DFT results

As measured, unstrained AlP (cubic, F-43m) has an electronic permittivity of 7.6. As measured, unstrained AlP (zincblende, F-43m) has a refractive index of 3 (at 500 nm). When AlP in P42/mnm (-3% biaxial strain in the (100) plane) is calculated with LDA, the lowest zone-center optical phonon frequency (negative if imaginary) is 57.61 1/cm, the ⟨ε_∞⟩ is 8.388 and the direction-averaged n(0) is 2.896. We ran r2SCAN on C1 Hf1 N3 Ti3 in P4mm, no. 99 and found that its ρ_ab (phonon-limited, 300 K) is 27.26 μΩ-cm, its e-ph resistivity at room temperature (I ∥ c) is 95.87 μΩ-cm, its EPC constant λ is 0.821 and its electronic mean free path at room temperature is 2.973 nm. When Ba2Mg2CuAg in Imma is calculated with PBEsol, the V/N is 29.2 A^3/atom. When Cd3STe2 in P3m1 is calculated with r2SCAN (remark: without LO-TO splitting), the highest optical phonon frequency at Γ is 262 1/cm. We ran HSEsol on Bi1 Cu2 In1 in Pmmn, no. 59 and found that its DOS within ~0.2 eV of E_F is 0.312 states/eV per atom. When In1 Sb1 Se1 Te2 in C2/m, no. 12 is calculated with rVV10, the V/N is 31.5 A^3/atom. In experiments on unstrained GaSe (hexagonal layered (beta), P63/mmc), the highest zone-centre phonon is 306.4 cm⁻¹ (single crystal, Raman scattering). When 2H beta-GaSe (-1.5% [1-100] uniaxial strain) is calculated with PET-OMat-S+D3(BJ) (machine-learned potential) (remark: without LO-TO splitting), the highest optical phonon frequency at Γ is 303 1/cm. When Be2 Hg1 S4 Zn1 in R3m, no. 160 is calculated with PBEsol, the Θ_D (elastic) is 348.9 K. We ran HSE06 on Mg2 Sc2 Zr1 in I4/mmm, no. 139 and found that its DOS within ~0.2 eV of E_F is 0.627 states/eV per atom. Measurements on unstrained Sc2S3 (Fddd) find a band gap of 2.78 eV. When Sc2S3 in R-3c (+1.6% biaxial strain in the (11-20) plane) is calculated with AM05, the calculated band gap is 1.43 eV. We ran PBEsol on Hf1 In1 Nb1 in I4mm, no. 107 and found that its V/N is 19.9 A^3/atom. In experiments on GeO2 (P42/mnm), the volume is 9.26 Å³/atom (diffraction). When argutite (GeO2) is calculated with SOGGA, the V/N is 9.4 A^3/atom. When Ta2Sn in P63/mmc is calculated with HSE06, the V/N is 18.8 A^3/atom. When Ca2 O7 V2 in C2/m, no. 12 is calculated with PBEsol, the K_0 is 77 GPa. In experiments on unstrained Be1 O1 (P42/mnm), the volume is 6.97 Å³/atom (diffraction). We ran Tersoff (force field) on Be1 O1 in P42/mnm, no. 136 (+0.5% [001] uniaxial strain) and found that its V/N is 8.0 A^3/atom. When TlCu2InCl6 in R-3 (at 4 GPa) is calculated with evGW0@r²SCAN, the calculated smallest valence-to-conduction band gap at the same k-point is 3.732 eV.